| Crystal | Symmetry | System | Functional | Volume per atom [Å³ per atom] | expt. |
|---|---|---|---|---|---|
| Al5GaP6 | P31m | (0001) biaxial strain, ε = +1.6% | PET-MAD-S 1.6 (machine-learned potential) | 21.1 | - |
| Rb2SeBr6 | Fm-3m | - | PBEsol | 31.9 | - |
| BaSrZrTiO6 | Pmmm | - | rigid-ion Morse (force field) | 13.5 | - |
| YSc2In2N5 | Immm | -2% biaxial strain in the (100) plane | PBEsol | 12.1 | - |
| SrLaAlO4 | I4mm | - | SevenNet-0 (machine-learned potential) | 12.9 | - |
| Mg2SnSiO6 | R3 | -3% uniaxial strain along [0001] | PBEsol | 9.8 | - |
| CoNi4Si10 | I4/m | - | SevenNet-l3i5 (machine-learned potential) | 13.2 | - |
| hcp Li | P63/mmc | - | MEAM (force field) | 21.3 | volume = 21.34 Å³/atom (78 K, diffraction) |
| TaTiC2 | P4/mmm | at 15 GPa | MACE-MPA-0 (machine-learned potential) | 10.2 | - |
| 2H-Ag | - | - | PET-OMat-S (machine-learned potential) | 17.8 | volume = 17.81 Å³/atom (diffraction) |
| SnGe2SiO8 | Cmm2 | - | PBEsol | 9.7 | - |
| B2 RuAl | Pm-3m | -1% biaxial strain in the (001) plane | MACE-MPA-0 (machine-learned potential) | 13.4 | unstrained RuAl (Pm-3m): volume = 13.39 Å³/atom (diffraction) |
| YNbO4 | P-4m2 | - | revPBE | 12.1 | YNbO4 (C2/c): volume = 12.22 Å³/atom (diffraction) |
| TbTiFe11C | Imm2 | - | PBE | 12.5 | - |
| TaNbP2 | Imm2 | +1% uniaxial strain along [010] | MACE-MPA-0 (machine-learned potential) | 15.6 | - |
| HfO2 | P42/nmc | at 8 GPa | PET-MAD-S 1.6 (machine-learned potential) | 10.7 | HfO2 (P21/c) at ambient pressure: volume = 11.53 Å³/atom (diffraction) |